Within r2SCAN+rVV10, Y₃SbAs₂ [Immm, #71] (remark: metallic, and in good metals electrons carry most of the heat) is found to have a B/G ratio of 1.50, a longitudinal wave speed c_L of 5.03 km/s, a S-wave velocity V_S of 2.99 km/s, a Debye sound velocity v_D of 3.31 km/s, a Θ_D of 332 K and a minimal lattice thermal conductivity (k_min) of 0.70 W m⁻¹ K⁻¹.
Y8GeSe3S3 [R-3m] was studied in DFT-r2SCAN (remark: metallic, and in good metals electrons carry most of the heat), where its B/G ratio equals 1.64, its longitudinal wave speed c_L equals 5.25 km/s, its S-wave velocity V_S equals 3.05 km/s, its Debye sound velocity v_D equals 3.38 km/s, its Θ_D equals 348 K and its minimal lattice thermal conductivity (k_min) equals 0.76 W m⁻¹ K⁻¹.
La3Au2Ge2 [C2/m] was studied in DFT-r2SCAN (remark: metallic, and in good metals electrons carry most of the heat), where its B/G ratio equals 2.80, its longitudinal wave speed c_L equals 3.47 km/s, its S-wave velocity V_S equals 1.71 km/s, its Debye sound velocity v_D equals 1.92 km/s, its Θ_D equals 192 K and its minimal lattice thermal conductivity (k_min) equals 0.43 W m⁻¹ K⁻¹.
C₁₄H₁₂O₅ [P1̄, #2] was studied in r2SCAN+rVV10, where its B/G ratio equals 1.88, its longitudinal wave speed c_L equals 3.80 km/s, its S-wave velocity V_S equals 2.12 km/s, its Debye sound velocity v_D equals 2.36 km/s, its Θ_D equals 337 K and its minimal lattice thermal conductivity (k_min) equals 1.0 W m⁻¹ K⁻¹.
Within DFT-r2SCAN, Cr₂Al [P3̄m1, #164] (remark: metallic, and in good metals electrons carry most of the heat) is found to have a B/G ratio of 1.02, a longitudinal wave speed c_L of 6.82 km/s, a S-wave velocity V_S of 4.45 km/s, a Debye sound velocity v_D of 4.87 km/s, a Θ_D of 610 K and a minimal lattice thermal conductivity (k_min) of 1.5 W m⁻¹ K⁻¹.
Within DFT-r2SCAN, Ca₅Ga₆ [Cmmm, #65] (remark: metallic, and in good metals electrons carry most of the heat) is found to have a B/G ratio of 1.94, a longitudinal wave speed c_L of 4.02 km/s, a S-wave velocity V_S of 2.22 km/s, a Debye sound velocity v_D of 2.48 km/s, a Θ_D of 251 K and a minimal lattice thermal conductivity (k_min) of 0.55 W m⁻¹ K⁻¹.
Sr₂ZnInO₅ [Cmc2₁, #36] was studied in DFT-r2SCAN, where its B/G ratio equals 2.11, its longitudinal wave speed c_L equals 5.68 km/s, its S-wave velocity V_S equals 3.06 km/s, its Debye sound velocity v_D equals 3.42 km/s, its Θ_D equals 426 K and its minimal lattice thermal conductivity (k_min) equals 1.2 W m⁻¹ K⁻¹.
Y2AuGa8 [P4/mmm] was studied in DFT-r2SCAN (remark: metallic, and in good metals electrons carry most of the heat), where its B/G ratio equals 2.38, its longitudinal wave speed c_L equals 4.05 km/s, its S-wave velocity V_S equals 2.10 km/s, its Debye sound velocity v_D equals 2.35 km/s, its Θ_D equals 262 K and its minimal lattice thermal conductivity (k_min) equals 0.64 W m⁻¹ K⁻¹.
Within DFT-r2SCAN, ScFeCo [Imma, #74] (remark: metallic, and in good metals electrons carry most of the heat) is found to have a B/G ratio of 1.97, a longitudinal wave speed c_L of 5.92 km/s, a S-wave velocity V_S of 3.26 km/s, a Debye sound velocity v_D of 3.63 km/s, a Θ_D of 446 K and a minimal lattice thermal conductivity (k_min) of 1.2 W m⁻¹ K⁻¹.
C₅H₄MnN₂O₅ [P2₁, #4] was studied in r2SCAN+rVV10, where its B/G ratio equals 2.84, its longitudinal wave speed c_L equals 4.27 km/s, its S-wave velocity V_S equals 2.09 km/s, its Debye sound velocity v_D equals 2.35 km/s, its Θ_D equals 323 K and its minimal lattice thermal conductivity (k_min) equals 1.0 W m⁻¹ K⁻¹.
Within DFT-r2SCAN, Mg₂RhP [Amm2, #38] (remark: metallic, and in good metals electrons carry most of the heat) is found to have a B/G ratio of 3.11, a longitudinal wave speed c_L of 5.20 km/s, a S-wave velocity V_S of 2.47 km/s, a Debye sound velocity v_D of 2.78 km/s, a Θ_D of 321 K and a minimal lattice thermal conductivity (k_min) of 0.85 W m⁻¹ K⁻¹.
Within DFT-r2SCAN, tetragonal zircon BiVO₄ is found to have a B/G ratio of 3.29, a longitudinal wave speed c_L of 5.29 km/s, a S-wave velocity V_S of 2.46 km/s, a Debye sound velocity v_D of 2.77 km/s, a Θ_D of 340 K and a minimal lattice thermal conductivity (k_min) of 0.96 W m⁻¹ K⁻¹.
Within r2SCAN+rVV10, La₄PtN₂Te₂ [C2/m, #12] is found to have a B/G ratio of 2.07, a longitudinal wave speed c_L of 3.68 km/s, a S-wave velocity V_S of 2.00 km/s, a Debye sound velocity v_D of 2.23 km/s, a Θ_D of 223 K and a minimal lattice thermal conductivity (k_min) of 0.48 W m⁻¹ K⁻¹.
Within r2SCAN+rVV10, C₁₁H₁₆Cl₂CuN₄ [P1̄, #2] is found to have a B/G ratio of 2.94, a longitudinal wave speed c_L of 4.20 km/s, a S-wave velocity V_S of 2.03 km/s, a Debye sound velocity v_D of 2.28 km/s, a Θ_D of 322 K and a minimal lattice thermal conductivity (k_min) of 1.0 W m⁻¹ K⁻¹.
Within DFT-r2SCAN, KVOF₄ [P2₁/c, #14] is found to have a B/G ratio of 1.90, a longitudinal wave speed c_L of 3.46 km/s, a S-wave velocity V_S of 1.92 km/s, a Debye sound velocity v_D of 2.14 km/s, a Θ_D of 262 K and a minimal lattice thermal conductivity (k_min) of 0.69 W m⁻¹ K⁻¹.
Within DFT-r2SCAN, Cu₂ZrTeS₂ [C2/m, #12] is found to have a B/G ratio of 2.17, a longitudinal wave speed c_L of 3.73 km/s, a S-wave velocity V_S of 1.99 km/s, a Debye sound velocity v_D of 2.23 km/s, a Θ_D of 234 K and a minimal lattice thermal conductivity (k_min) of 0.54 W m⁻¹ K⁻¹.
KZn(HPO₄)(H₂PO₄)·H₂O [P1̄, #2] was studied in DFT-r2SCAN, where its B/G ratio equals 2.32, its longitudinal wave speed c_L equals 4.19 km/s, its S-wave velocity V_S equals 2.19 km/s, its Debye sound velocity v_D equals 2.45 km/s, its Θ_D equals 326 K and its minimal lattice thermal conductivity (k_min) equals 0.95 W m⁻¹ K⁻¹.
Dy₃WO₆(BO₃) [P6₃, #173] was studied in DFT-r2SCAN, where its B/G ratio equals 2.03, its longitudinal wave speed c_L equals 5.24 km/s, its S-wave velocity V_S equals 2.86 km/s, its Debye sound velocity v_D equals 3.19 km/s, its Θ_D equals 417 K and its minimal lattice thermal conductivity (k_min) equals 1.2 W m⁻¹ K⁻¹.
La₂Si₂O₇ [P2₁/c, #14] was studied in DFT-r2SCAN, where its B/G ratio equals 2.79, its longitudinal wave speed c_L equals 6.11 km/s, its S-wave velocity V_S equals 3.01 km/s, its Debye sound velocity v_D equals 3.38 km/s, its Θ_D equals 412 K and its minimal lattice thermal conductivity (k_min) equals 1.1 W m⁻¹ K⁻¹.
Within DFT-r2SCAN, SrMnCuGe₂ [I4̄m2, #119] (remark: metallic, and in good metals electrons carry most of the heat) is found to have a B/G ratio of 1.45, a longitudinal wave speed c_L of 4.81 km/s, a S-wave velocity V_S of 2.88 km/s, a Debye sound velocity v_D of 3.19 km/s, a Θ_D of 353 K and a minimal lattice thermal conductivity (k_min) of 0.81 W m⁻¹ K⁻¹.
Al2SiO5 [Pnnm] was studied in DFT-r2SCAN, where its B/G ratio equals 1.62, its longitudinal wave speed c_L equals 9.58 km/s, its S-wave velocity V_S equals 5.58 km/s, its Debye sound velocity v_D equals 6.19 km/s, its Θ_D equals 836 K and its minimal lattice thermal conductivity (k_min) equals 2.4 W m⁻¹ K⁻¹. As measured, it has a longitudinal speed of sound of 9.76 km/s (Voigt average of Brillouin elastic constants of Vaughan and Weidner), a transverse speed of sound of 5.611 km/s (andalusite, single crystal, 298 K, Hill average from single-crystal elastic constants, Brillouin scattering), a mean speed of sound of 6.204 km/s (measured elastic constants) and a Debye temperature of 838 K (single crystal, from elastic constants, mean sound speed from measured single-crystal elastic constants).
Within DFT-r2SCAN, SrMg₂RhZn [P4/mmm, #123] (remark: metallic, and in good metals electrons carry most of the heat) is found to have a B/G ratio of 3.16, a longitudinal wave speed c_L of 4.25 km/s, a S-wave velocity V_S of 2.01 km/s, a Debye sound velocity v_D of 2.26 km/s, a Θ_D of 232 K and a minimal lattice thermal conductivity (k_min) of 0.55 W m⁻¹ K⁻¹.
Bi2GeTe4 [R-3m] was studied in r2SCAN+rVV10, where its B/G ratio equals 1.46, its longitudinal wave speed c_L equals 2.91 km/s, its S-wave velocity V_S equals 1.74 km/s, its Debye sound velocity v_D equals 1.93 km/s, its Θ_D equals 180 K and its minimal lattice thermal conductivity (k_min) equals 0.35 W m⁻¹ K⁻¹.
Ti₂CrAu [P4/mmm, #123] was studied in DFT-r2SCAN (remark: metallic, and in good metals electrons carry most of the heat), where its B/G ratio equals 2.70, its longitudinal wave speed c_L equals 4.71 km/s, its S-wave velocity V_S equals 2.35 km/s, its Debye sound velocity v_D equals 2.63 km/s, its Θ_D equals 315 K and its minimal lattice thermal conductivity (k_min) equals 0.85 W m⁻¹ K⁻¹.
Within DFT-r2SCAN, Y₃ScAs₄ [Cmmm, #65] (remark: metallic, and in good metals electrons carry most of the heat) is found to have a B/G ratio of 1.45, a longitudinal wave speed c_L of 5.47 km/s, a S-wave velocity V_S of 3.28 km/s, a Debye sound velocity v_D of 3.63 km/s, a Θ_D of 376 K and a minimal lattice thermal conductivity (k_min) of 0.81 W m⁻¹ K⁻¹.
Within DFT-r2SCAN, FeIr₂ [Cmcm, #63] (remark: metallic, and in good metals electrons carry most of the heat) is found to have a B/G ratio of 1.98, a longitudinal wave speed c_L of 5.13 km/s, a S-wave velocity V_S of 2.82 km/s, a Debye sound velocity v_D of 3.15 km/s, a Θ_D of 392 K and a minimal lattice thermal conductivity (k_min) of 1.1 W m⁻¹ K⁻¹.
MgNiAl [Pnma] was studied in DFT-r2SCAN (remark: metallic, and in good metals electrons carry most of the heat), where its B/G ratio equals 2.97, its longitudinal wave speed c_L equals 5.80 km/s, its S-wave velocity V_S equals 2.80 km/s, its Debye sound velocity v_D equals 3.14 km/s, its Θ_D equals 379 K and its minimal lattice thermal conductivity (k_min) equals 1.0 W m⁻¹ K⁻¹.
Within DFT-r2SCAN, Sr₄MgGa₂ [R3̄m, #166] (remark: metallic, and in good metals electrons carry most of the heat) is found to have a B/G ratio of 1.84, a longitudinal wave speed c_L of 3.41 km/s, a S-wave velocity V_S of 1.92 km/s, a Debye sound velocity v_D of 2.13 km/s, a Θ_D of 194 K and a minimal lattice thermal conductivity (k_min) of 0.38 W m⁻¹ K⁻¹.
Ca₆AgZn [I4/mmm, #139] was studied in DFT-r2SCAN (remark: metallic, and in good metals electrons carry most of the heat), where its B/G ratio equals 1.74, its longitudinal wave speed c_L equals 4.07 km/s, its S-wave velocity V_S equals 2.32 km/s, its Debye sound velocity v_D equals 2.58 km/s, its Θ_D equals 238 K and its minimal lattice thermal conductivity (k_min) equals 0.47 W m⁻¹ K⁻¹.
Within DFT-r2SCAN, Sr₂GeO₄ [P2₁/m, #11] is found to have a B/G ratio of 3.00, a longitudinal wave speed c_L of 4.39 km/s, a S-wave velocity V_S of 2.11 km/s, a Debye sound velocity v_D of 2.37 km/s, a Θ_D of 281 K and a minimal lattice thermal conductivity (k_min) of 0.76 W m⁻¹ K⁻¹.
YNi₄Au [F4̄3m, #216] was studied in DFT-r2SCAN (remark: metallic, and in good metals electrons carry most of the heat), where its B/G ratio equals 2.27, its longitudinal wave speed c_L equals 4.94 km/s, its S-wave velocity V_S equals 2.60 km/s, its Debye sound velocity v_D equals 2.91 km/s, its Θ_D equals 361 K and its minimal lattice thermal conductivity (k_min) equals 0.98 W m⁻¹ K⁻¹.
Within DFT-r2SCAN, Sc₄Ru₂ZnSn [R3̄m, #166] (remark: metallic, and in good metals electrons carry most of the heat) is found to have a B/G ratio of 2.84, a longitudinal wave speed c_L of 5.16 km/s, a S-wave velocity V_S of 2.53 km/s, a Debye sound velocity v_D of 2.84 km/s, a Θ_D of 322 K and a minimal lattice thermal conductivity (k_min) of 0.82 W m⁻¹ K⁻¹.